r2SCAN+D3(BJ) gives ordered GaSe0.75S0.25 (Cm) a formation energy per atom of -0.71 eV per atom. DFT (PBEsol) gives a two-dimensional (2D) nanosheet of In3Al2GaSe6 (at the lattice parameters of In3Al2GaS6) a mean nearest-neighbour distance of 2.504 angstrom, a height difference Δz between the highest and lowest atoms of 5.288 angstrom and a Se-site bond length averaged over the 3 nearest neighbours of 2.511 angstrom. When unstrained PdZn (P4/mmm) is measured, the volume is 14.06 Å³/atom (diffraction). PW91 gives L10 PdZn (-1% strain applied along the [100] axis) a volume of 14.2 Å3/atom. DFT (PBEsol) predicts that GaB2N3 (Imm2) has a me* of 0.41 m0.